Compound, Symmetry, System, experiment, Method, Remark, Result
In2Au4Ca, "I4/mmm, no. 139", -, -, N12, -, density of states within about 0.2 eV of the Fermi energy 0.291 states/eV per atom
NpLi3S4, "Pmmm, no. 47", -, -, DFT (LDA), -, density of states within about 0.4 eV of the Fermi energy 0.848 states/eV per atom; spin polarization near the Fermi level 82.17 %; maximum local spin moment 2.525 μB
CuNiEu2As2, "P-6m2, no. 187", -, -, DFT-HSE06, -, average volume per atom 21 Å³/atom
Al4Ru5W, "P4/mmm, no. 123", -, -, vdW-DF3-opt1, -, density of states within about 0.2 eV of the Fermi energy 0.741 states/eV per atom
Zn3MgO4, "Pm, no. 6", -1.5% uniaxial strain along [001], "Mg0.25Zn0.75O (alloy, wurtzite, P63mc): band gap 3.8 eV (film, 300 K, optical absorption)", HSE06@PBE, -, computed smallest direct gap 3.120 eV
Sc3Ti5C8, R-3m, on the lattice of Sc3Ti5N8, -, SOGGA, -, computed VBM–CBM gap 0.0 eV
scheelite-type rubidium perrhenate, -, -, -, DFT-r2SCAN, -, average volume per atom 19 Å³/atom
Mg6FeGe2, "P-62m, no. 189", -, -, DFT-r2SCAN, "doubtful: the run may have ended in a false, metastable or unconverged electronic or spin state", net magnetization 0.2 μB/atom
BaSeBr, Immm, -, -, DFT-PBEsol, -, lowest Γ-point phonon frequency excluding acoustic modes (imaginary reported as negative) 41.56 cm^-1
Ir2YB2, "Fddd, no. 70", -, -, SCAN, -, density of states within about 0.2 eV of the Fermi energy 0.414 states/eV per atom
MgCdHg2Se4, P3m1, P3m1 order with 10% unlike pairs, -, DFT-HSE06, -, formation enthalpy -0.7 eV/atom
AlScAgLiS4, "I-4, no. 82", -, -, PET-OMat-S (machine-learned potential), -, formation enthalpy -1.2 eV/atom
Ni2Se3, "R-3m, no. 166", on the lattice of Pd2Se3, -, r2SCAN+rVV10, -, density of states within about 0.2 eV of the Fermi energy 0.572 states/eV per atom
Hf2N2O, "C2/m, no. 12", +1% biaxial strain in the (001) plane, -, DFT-r2SCAN, -, a 13.73 Å; lattice parameter b 3.271 Å; length of lattice vector c 8.077 Å; ρ 11.21 g/cm³; mean nearest-neighbour (NN) spacing 2.121 Å; shortest Hf–neighbor distance in the first coordination shell 2.050 Å
silver aluminate, "Pna21, no. 33", "+1.5% uniaxial strain along [010], other dimensions held", -, DFT-r2SCAN, -, strong-absorption edge at α = 10 × 10⁴ cm⁻¹ 4.049 eV; 589 nm reflectivity 11.40 %; refractive index at 589 nm 2.013; extinction coefficient k at 589 nm 0.105; refractive index at 193 nm 2.075; extinction coefficient k at 193 nm 0.550
Hf2Zr2RuRh3, Pm, Amm2 order with 20% unlike pairs, -, AM05, doubtful: it includes the strain energy of another functional's geometry, energy relative to the Amm2 ordering with 40% unlike pairs 26.17 meV/atom
hexagonal WC, P-6m2, +3% uniaxial strain along [11-20], unstrained WC (P-6m2): volume 10.38 Å³/atom (diffraction), DFT-PBEsol, -, average volume per atom 10 Å³/atom
SnCuY3Se7, "P63, no. 173", -, -, DFT-PBEsol, -, average volume per atom 23 Å³/atom
Cr10W, "C2/m, no. 12", -, -, DFT-PBEsol, without LO-TO splitting, maximum zone-center phonon frequency (no LO-TO splitting) 355 cm^-1
IrAgCuBr6, "R3, no. 146", +2.4% biaxial strain in the (0001) plane, -, r2SCAN+D3(BJ), -, average volume per atom 26 Å³/atom
Co8NbW2Ti, "P3m1, no. 156", -, -, MACE-MPA-0 (machine-learned potential), -, B_0 211 GPa
Zr8SiC3, "R-3m, no. 166", -, -, DFT-PBEsol, -, 589 nm reflectivity 42.98 %; refractive index at 589 nm 2.547; extinction coefficient k at 589 nm 2.299; refractive index at 193 nm 1.747; extinction coefficient k at 193 nm 1.999
HfGeSi2O8, P3, -, -, DFT-r2SCAN, -, average volume per atom 19 Å³/atom
HfTiSi4, F222, -1.2% biaxial strain in the (001) plane, -, DFT-r2SCAN, -, longest center-to-vertex distance in the Si coordination polyhedron 3.270 Å; lattice strain perpendicular to the (001) planes 0.331 %
Ga2Cu2La3, "C2/m, no. 12", -, -, optPBE-vdW, -, density of states within about 0.2 eV of the Fermi energy 0.936 states/eV per atom
Fe4V3NbTa4, "P2/m, no. 10", -, -, DFT-PBEsol, -, elastic-constant Debye temperature T_D 361.6 K
strontium indium sulfide, "I422, no. 97", -, -, DFT-HSE06, -, C33 109.0 GPa; C44 14.26 GPa; Poisson's ratio (Voigt–Reuss–Hill average) 0.259; longitudinal sound velocity v_l (polycrystalline) 3.695 km/s; shear sound speed (polycrystalline) 2.108 km/s; elastic-constant Debye temperature T_D 234.4 K
Pb2CaTe3, "Immm, no. 71", +0.5% uniaxial strain along [010], -, BLYP, -, computed smallest direct gap 1.495 eV
VS3, P-1, -, -, BEEF-vdW, -, net magnetization 0.0 μB/atom
CH3N3O2Se, P-1, +1.6% biaxial strain in the (010) plane, -, mBEEF, -, computed smallest direct gap 4.216 eV
TlMg5Ag4, "P4/mmm, no. 123", +4.5% biaxial strain in the (001) plane, -, DFT-HSE06, -, density of states within about 0.2 eV of the Fermi energy 0.287 states/eV per atom
AgRu5Ta4, "C2/m, no. 12", -, -, DFT-HSE06, -, density of states within about 0.2 eV of the Fermi energy 0.381 states/eV per atom